DFT results

- MoFe2B4 in Immm, (001) surface, 12.5 Å film: DFT (r2SCAN) net magnetization 0.4 μB per atom
- scandium aluminum nitride (ScAlN₂) in P3m1, neutral oxygen interstitial (Oᵢ), 36-atom cell, from the pure elements: DFT (PBE) (remark: doubtful: it includes the strain energy of another functional's geometry) defect formation energy -0.3 eV
- corundum-type Ti₂O₃: DFT (PBEsol) V/N 10 Å3/atom [experiment: volume = 10.44 Å³/atom (diffraction)]
- hexagonal-diamond Ge in P6₃/mmc, nitrogen substitutional (N_Ge), under -2% of biaxial strain in the (0001) plane, 25% N: DFT (PBE) unit-cell parameter a 3.983 angstrom, lattice parameter c 5.687 angstrom, ⟨dNN⟩ (dopant site, 4-fold coordination) 2.227 angstrom, change in average atomic volume -15.61 %
- Cu, neutral copper self-interstitial (Cuᵢ), 27-atom cell: DFT (r2SCAN) average DOS within approximately ±0.4 eV of the Fermi level 0.294 states/eV per atom
- Ta₂Si₃C₅ in I4̄m2, nitrogen substitutional on carbon (N_C) (site 2 of 3), 20% N: DFT (PBEsol) unit-cell parameter a 3.118 angstrom, lattice parameter c 23.88 angstrom, ⟨dNN⟩ (dopant site, 4-fold coordination) 2.020 angstrom, change in average atomic volume -2.096 %
- InGaSTe in C2: PET-OMAD-S (machine-learned potential) V/N 26 Å3/atom
- zirconium nitride (Zr₂N) in P4₂/mnm, (100) facet, 5.4 Å film: DFT (PBEsol) workfunction 3.5 eV
- InBP₂ in R3m, (112̄0) facet, 7.4 Å film: RPBE (remark: doubtful: it includes the strain energy of another functional's geometry) surface energy σ -0.1 J m⁻²
- MnBi in P63/mmc, (10-10) surface, 14.6 Å film: DFT (r2SCAN) (remark: doubtful) DOS spin polarization near EF -10.94 %
- wurtzite AlN in P63mc: rSCAN theoretical minimum direct band gap 4.790 eV [experiment: band gap = 6.0 eV (direct)]
- MoSSe in P3̄m1, neutral selenium antisite on the molybdenum site (Se_Mo), 24-atom cell: DFT-LDA theoretical widest band gap in the vicinity of the Fermi level 0.312 eV, theoretical E_LUMO − E_HOMO 0.032 eV [experiment: MoSSe (P3m1): optical gap = 1.78 eV (film, 1 layer, 0 K, photoluminescence of the neutral exciton)]
- In2Al2SbPAs2 in Pm, Mg substituting for In (next to 1 As, 1 P and 2 Sb), 12.5% Mg: DFT (PBE) (remark: doubtful) total magnetization of the cell 0.330 μB, largest local spin magnetic moment μ_spin 0.037 μB
- In₅PAsSb₃ in R3m, (112̄0) facet, 4.5 Å film: MACE-MPA-0 (machine-learned potential) surface energy σ 0.3 J m⁻²
- InGaSSe in R3m: MACE-MPA-0+D3(BJ) (machine-learned potential) GH 19.23 GPa, VRH Young's modulus 48.34 GPa, elastic modulus C11 74.00 GPa, elastic modulus C12 29.12 GPa, elastic modulus C13 10.92 GPa, elastic modulus C33 56.23 GPa
- Zn₅Se₄Te in R3m, (112̄0) facet, 6.0 Å film: DFT (PBEsol) (remark: doubtful: it includes the strain energy of another functional's geometry) surface energy σ 0.5 J m⁻²
- Ga₃TeSe₂, 2D slab: DFT (PBE) E_vac − E_VBM 5.6 eV
- K₈SnSi₃O₁₂ in Pm: DFT (r2SCAN) (remark: doubtful) V/N 15 Å3/atom
- tetradymite-type Sb₂SeTe₂, 2D slab, 1 layer: DFT-LDA cleaving energy 0.3 J m⁻²
- cobalt nickel silicide (CoNiSi₄) in R3̄m, (112̄0) facet, 7.6 Å film: DFT (PBEsol) (remark: doubtful) average DOS within approximately ±0.2 eV of the Fermi level 0.398 states/eV per atom
- intermetallic LiPdGa₂ in Fm3̄m, (110) facet, 8.8 Å film: optB88-vdW average DOS within approximately ±0.2 eV of the Fermi level 0.353 states/eV per atom
- Ca₃SiN in Pm3̄m: DFT-LDA V/N 21 Å3/atom
- Al₆PAs₃Sb₂ in Pmm2, neutral vacant aluminum site (Va_Al) (site 1 of 6), 24-atom cell, from the pure elements: SevenNet-0 (machine-learned potential) defect formation energy 2.9 eV
- magnesium cadmium zinc oxide (MgCdZn₄O₆) in P3m1: DFT (PBEsol) ΔHf -1.6 eV/atom
- HfSnSe₂S₂, 2D slab: DFT (PBEsol) ΔHf -0.9 eV/atom
- BN in P6̄m2, 2D slab, 2 layers: DFT-LDA (remark: doubtful) E_vac − E_VBM 6.1 eV
- In₂Ga₄As₅Sb in Cm: PBE+D3(BJ) (remark: doubtful: it includes the strain energy of another functional's geometry) ΔHf -0.2 eV/atom
- θ-Al2Cu in I4/mcm, neutral Cu vacancy, 24-atom cell: PBE+D3(BJ) average DOS within approximately ±0.4 eV of the Fermi level 0.363 states/eV per atom
- geversite (PtSb₂), (001) facet, 6.5 Å film: PET-MAD-S 1.6 (machine-learned potential) surface energy σ 0.9 J m⁻²
- intermetallic TiTaAl₆ in Cmmm, neutral vacant tantalum site (Va_Ta), 32-atom cell, from the pure elements: PET-OMAD-S (machine-learned potential) defect formation energy 2.0 eV
- hexagonal HfB₂, (112̄0) facet, 7.8 Å film: DFT-LDA (remark: doubtful: it includes the strain energy of another functional's geometry) surface energy σ 4.2 J m⁻²
- PtCoO₂ delafossite, (112̄0) facet, 8.4 Å film: PET-OMat-S (machine-learned potential) surface energy σ 1.4 J m⁻²